When Zn4SSe3 in P-43m is calculated with hybrid DFT (HSE06), the calculated band gap is 2.60 eV. When niobium monoxide in No. 129 is calculated with DFT (PBEsol), the calculated band gap is 0.00 eV. Measurements on NbO (Pm-3m) find a band gap of 0 eV (a metal, no gap). When Ni3RhZr8 in No. 89 is calculated with hybrid DFT (HSE06), the calculated band gap is 0.00 eV. We ran DFT (r2SCAN) on MoRu in No. 221 and found that its calculated band gap is 0.00 eV. As measured, Mo0.5Ru0.5 (alloy) has a band gap of 0 eV (a metal, no gap). We ran HISS+SOC on Ni3Pb in I4/mmm and found that its calculated band gap is 0.00 eV. When Al2As3In in No. 44 is calculated with DFT (PBEsol), the calculated band gap is 1.03 eV. We ran SOGGA11 on Ag2Al2SSe3 in C2 and found that its calculated band gap is 1.63 eV. When h-BN-type magnesia ((11-20)-plane biaxial strain: -0.75%) is calculated with TPSSh, the calculated band gap is 4.38 eV. Experimentally, unstrained MgO (Fm-3m) has a band gap of 7.67 eV (ground-state structure, not zinc-blende). When GaInTe4Zn in No. 82 is calculated with DFT (PBEsol), the calculated band gap is 0.55 eV. When zinc telluride in No. 181 is calculated with GW (G0W0@r2SCAN), the calculated band gap is 1.41 eV. Experiment gives ZnTe (F-43m) a band gap of 2.26 eV (bulk). When BeS3Zn2 in No. 44 (at 3 GPa) is calculated with DD-PBE0, the calculated band gap is 4.35 eV. We ran hybrid DFT (HSE06) on Al3B2As5 in R3m (+1.2% biaxial strain in the (10-10) plane) and found that its calculated band gap is 1.16 eV.